First-principles data

At the r2SCAN level, a (0 1 0)-oriented surface of TiMoP2 (titanium molybdenum phosphide) (#44) (8.2 Å film) shows an average DOS within approximately ±0.2 eV of the Fermi level of 0.593 states/eV per atom.

At the r2SCAN+D3(BJ) level, BiCl (bismuth chloride) (#12) shows a length of lattice vector a of 12.79 Å, a lattice parameter b of 4.166 Å and a cell length c of 9.996 Å.

According to PBE+D3(BJ), the neutral S_Se defect in ZrSSe (#156) (27-atom cell, from the pure elements) has a defect formation energy of -0.5 eV.

According to RPBE, a (0 1 0)-oriented surface of AgPS3 (#12) (6.7 Å film) has an E_vac − E_CBM of 3.5 eV.

According to LDA, the Ta_W defect (site 2 of 4) in intermetallic W4Re3 (#107) (5% Ta) has an average DOS within approximately ±0.4 eV of the Fermi level of 0.732 states/eV per atom.

According to r2SCAN+D3(BJ), SbPO4 (P21/m) has a mean atomic volume of 13 A^3/atom.

At the MACE-MPA-0 (machine-learned potential) level, a (0 1 0)-oriented surface of InSb (indium antimonide) (#59) (11.7 Å film) shows a surface energy of 0.2 J/m^2.

According to PBEsol, a (1 0 0)-oriented surface of Cs2FI (#127) (17.4 Å film) has an average nearest-neighbor distance ⟨dNN⟩ of 3.065 Å, a geometric slab thickness excluding atomic radii of 15.62 Å and a separation of the closest pair of atoms of 2.741 Å.

According to r2SCAN, Ga4Al2P5N (#5) has a length of lattice vector a of 5.301 Å, a lattice parameter b of 15.73 Å, a cell length c of 5.297 Å and an angle between the a and c axes of the conventional cell of 90.08 deg.

At the PBEsol level, the O_F defect (site 3 of 3) in Ba2HF3 (#160) (1 in 12) shows a length of lattice vector a of 4.353 Å, a cell length c of 21.51 Å, a ⟨dNN⟩ (dopant site, 4-fold coordination) of 2.648 Å and a change in cell volume per atom of -0.108 %.

According to PBE, a (11-20)-oriented surface of hexagonal close-packed Ru (4.1 Å film) has a WF of 4.4 eV. Experimentally, Ru (hcp, P63/mmc) has a work function of 4.71 eV (298 K).

According to PBE, a (11-20)-oriented surface of WMoN2 (tungsten molybdenum nitride) (#156) (7.3 Å film) has a WF of 4.2 eV.

At the WC level, AuMg3 (P63/mmc) shows a mean atomic volume of 19 A^3/atom. Experimentally, AuMg3 (P63/mmc) has a volume of 19.72 Å³/atom (diffraction).

At the PBE level, the (110) surface of PdNiAlBi (Pmn21) (10.5 Å film) shows an average DOS within approximately ±0.2 eV of the Fermi level of 0.446 states/eV per atom.

According to PBE+D3(BJ), a (11-20)-oriented surface of AlInO3 (aluminum indium oxide) (#161) (10.4 Å film) has a computed direct band gap of 1.701 eV.

At the PBE level, the C_Co defect in Co (#225) (1 in 27) shows a length of lattice vector a of 3.521 Å, a ⟨dNN⟩ (dopant site, 12-fold coordination) of 2.563 Å and a change in cell volume per atom of 0.481 %.

At the HSE06@PBE level, M'-YTaO4 (#13) shows a computed direct band gap of 6.311 eV. Measurements on YTaO4 (C2/c) find a band gap of 5.0 eV (transmittance).

According to r2SCAN, a (1 0 0)-oriented surface of GaScO3 (gallium scandium oxide) (#12) (12.7 Å film) has an E_vac − E_CBM of 2.8 eV.

At the optB88-vdW level, Hg substituting for Al in NbRu2Al (Fm-3m) (1 in 8) shows an average DOS within approximately ±0.4 eV of the Fermi level of 0.261 states/eV per atom.

According to HSE06@PBE, the neutral V_Ga defect in InGaN2 (indium gallium nitride) (#26) (32-atom cell) (remark: doubtful) has a computed maximum bandgap in the neighbourhood of the Fermi energy of 0.475 eV. In experiments on In0.5Ga0.5N (alloy, wurtzite, P63mc), the band gap is 1.75 eV (film, 295 K, optical absorption).

According to PBE, a neutral Sn-on-Si antisite (site 1 of 2) in Sn3GeSi2N8 (Pm) (28-atom cell, from the pure elements) (remark: doubtful) has a defect formation energy of 3.3 eV.

According to PBEsol, MgZn3Se4 (P-43m) has a density of 4.776 g/cm^3, an average nearest-neighbor distance ⟨dNN⟩ of 2.463 Å, a length of lattice vector a of 5.713 Å, an avg. distance from Zn to its 4 NNs of 2.452 Å and an avg. distance from Mg to its 4 NNs of 2.542 Å.

According to LDA, Sr2HfRuO6 (P4/mmm) has an average DOS within approximately ±0.4 eV of the Fermi level of 0.445 states/eV per atom and a largest local spin magnetic moment μ_spin of 0.001 Bohr magnetons.

At the LDA level, Ni2GeSi (#11) (remark: doubtful: it includes the strain energy of another functional's geometry) shows a formation energy of -0.5 eV per atom.